| Compound | Space group | System | Theory | Remark | Result | experiment |
|---|---|---|---|---|---|---|
| BaGeF₆ (barium fluorogermanate) | R3̄m, rhombohedral | biaxially strained by +1.6% in the (0001) plane | MACE-MPA-0 (machine-learned potential) | without LO-TO splitting | top optical phonon 575 cm-1 | - |
| CrMn₂S₃ | C2/m, monoclinic | - | MACE-MPA-0 (machine-learned potential) | - | energy of formation -0.52 eV/atom | - |
| GaBP₂ | R3m, rhombohedral | +1.6% biaxial (0001) strain at constant perpendicular cell length | GGA-PBE | - | mean electron mass 0.34 m_e | - |
| CrVO₃ | R3c, rhombohedral | +1.5% [11̄00]/[112̄0] shear strain | PET-OMat-S (machine-learned potential) | - | energy relative to the unstrained cell 0.537 meV/atom; shear stress 1.162 GPa | - |
| Ge₃Si₅ | Cm, monoclinic | uniaxial strain ε = +1% along [100] | LDA | - | hole mass (harmonic mean over directions) 0.169 m_e; energy relative to the unstrained cell 1.080 meV/atom; uniaxial stress, positive in tension 1.671 GPa | - |
| Mo3P | I-42m | -1.5% uniaxial strain along [001] | PET-OMat-S (machine-learned potential) | - | volume 14.5 Å³/atom | unstrained Mo3P (I-42m): volume = 14.46 Å³/atom (173 K, diffraction) |
| CuFeSeTe | Pmm2 | - | LDA | - | volume 20.4 Å³/atom | - |
| Hf3TiO8 | P-4m2 | on the lattice of Hf3ZrO8 | optB88-vdW | - | theoretical band gap 2.22 eV | - |
| SrPbTi₂O₆ | P4/mmm, tetragonal | - | r²SCAN | - | lattice constant a 3.920 Å; lattice constant c 7.847 Å; density 6.700 g/cm³; mean distance to the nearest neighbour 2.118 Å; shortest distance from O to its first shell of neighbours 1.948 Å; longest distance from O to its first shell of neighbours 1.976 Å | - |
| TiZn₂ | P6₃/mmc, hexagonal | uniaxial strain ε = -1.5% along [112̄0] | revPBE | - | density of states within about 0.4 eV of the Fermi level 0.634 states/eV per atom; spin polarisation near the Fermi level -11.68 %; largest spin moment on one atom 1.007 μB | - |
| TiP-type zirconium monoarsenide | - | - | GGA-PBEsol | - | lattice constant a 3.782 Å; lattice constant c 12.83 Å; density 6.946 g/cm³; mean distance to the nearest neighbour 2.678 Å | a = 3.8, c = 12.87 Å (hexagonal) |
| MgCuO2 | P4mm | - | rev-vdW-DF2 | - | density of states within about 0.2 eV of the Fermi level 0.180 states/eV per atom; mean Fermi velocity 6.391 10⁵ m/s | - |